DFT results

Q: What does PBEsol give for barium triselenide (space group P-42<sub>1</sub>m) (1.5 GPa)?
A: The lowest optical-branch frequency at the BZ center (negative for an imaginary mode) is 62.17 cm^-1, the average lattice thermal conductivity at room temperature is 1.538 W m⁻¹ K⁻¹, the κ<sub>L</sub> (⊥ c, 300 K) is 1.516 W m⁻¹ K⁻¹, the c-axis phonon thermal conductivity κ<sub>ph</sub> at room temperature is 1.581 W m⁻¹ K⁻¹ and the mean κ<sub>lat</sub> of the monoisotopic crystal at room temperature is 1.552 W m⁻¹ K⁻¹.
In the lab, BaSe3 (P-421m) at ambient pressure shows a thermal conductivity of 1.07 W/(m K) (polycrystal, 295 K, total thermal conductivity of a semiconductor).

Task: estimate the PBEsol result for CoNi<sub>2</sub>Cd<sub>3</sub> (space group P4/mmm).
Answer: near-Fermi-level density of states (DOS, window half-width ≈ 0.2 eV) 0.674 states/eV per atom

Q: What does PBEsol give for Ga2Al2AsSb3 (space group P3m1) (+2% biaxial strain in the (11-20) plane)?
A: The lowest optical-branch frequency at the BZ center (negative for an imaginary mode) is 38.83 cm^-1.

Task: estimate the rVV10 result for Y<sub>2</sub>O<sub>2</sub>BrI (space group P4mm) (strained +6.75% in shear between [110] and [001]).
Answer: strain energy E<sub>s</sub> 4.493 meV per atom and tangential stress 0.975 GPa